crystal & symmetry & system & functional & K0 [GPa] & lab value \\
\hline
C16H20Te2 & #2 & - & HSE06+D3(BJ) & 11 & - \\
KLaSiSe2S2 & #4 & - & MACE-MPA-0 (machine-learned potential) & 19 & - \\
TaF4 & I4/mmm & - & DFT (LDA) & 81 & - \\
Lu3ZrRu4 & #12 & - & DFT (PBEsol) & 155 & - \\
rock-salt CaO & #225 & - & PET-OMat-S (machine-learned potential) & 108 & bulk modulus 114.7 GPa (lime, single crystal, 298 K, adiabatic) \\
CaLa2HfO6 & #148 & - & MACE-MPA-0 (machine-learned potential) & 92 & - \\
Hf3Ga5 & Pmmm & - & SevenNet-l3i5 (machine-learned potential) & 106 & - \\
La2Cu2AlInGa4 & Pmm2 & - & hybrid DFT (HSE06) & 80 & - \\
Cr2GaC MAX phase & - & - & DFT (PBEsol) & 203 & bulk modulus 188 GPa (powder, synchrotron XRD in a diamond anvil cell to 50 GPa) \\
AuAg2Sn4 & #12 & - & DFT (PBEsol) & 76 & - \\
Pt5Ga3 & #55 & - & PET-OMAD-S (machine-learned potential) & 192 & - \\
VRh & #123 & - & hybrid DFT (HSE06) & 267 & - \\
TiIrGe & P-6m2 & - & DFT (r2SCAN) & 209 & - \\
In2Ga2AsSb3 & #156 & - & PET-OMat-S (machine-learned potential) & 41 & - \\
TaTiW2 & #225 & - & DFT (r2SCAN) & 227 & - \\
CaPd2GeSi & #129 & - & DFT (r2SCAN) & 106 & - \\
In3GaAl2N6 & Cm & - & PET-MAD-S 1.6 (machine-learned potential) & 167 & - \\
Yb2NiPdSb2 & P-4m2 & on the lattice of Yb2PdPtSb2 & SevenNet-l3i5 (machine-learned potential) & 52 & - \\
Sc2Rh4ZnAl & #166 & - & DFT (r2SCAN) & 173 & - \\
Pd2Ge2TeSe & #4 & - & PET-OMat-S (machine-learned potential) & 91 & - \\
Al4NP2As & Pm & on the lattice of Ga4NP2As & PET-OMAD-S (machine-learned potential) & 88 & - \\
Nb3ZnIn2 & #123 & - & SG4 & 149 & - \\
La6SbBi5 & #12 & - & MACE-MPA-0 (machine-learned potential) & 48 & - \\
Sn3Cd2SeTe4 & #160 & - & PET-MAD-S 1.6 (machine-learned potential) & 45 & - \\
CsNa2Au3Sb2 & #166 & - & PET-OMat-S (machine-learned potential) & 16 & - \\
Nb2MoNi & P4/mmm & - & PET-OMat-S (machine-learned potential) & 189 & - \\
monoclinic SrC2 & - & - & DFT (r2SCAN) & 48 & - \\
PdZn4 & #71 & - & PET-OMAD-S (machine-learned potential) & 116 & - \\
Ir5GaAl4 & #123 & - & hybrid DFT (HSE06) & 256 & - \\
CdLi2SiTe4 & #121 & - & PET-OMat-S (machine-learned potential) & 26 & - \\
full-Heusler FeCo2In & - & - & DFT (PBEsol) & 186 & - \\
VAu & P4/mmm & - & DFT (r2SCAN) & 193 & - \\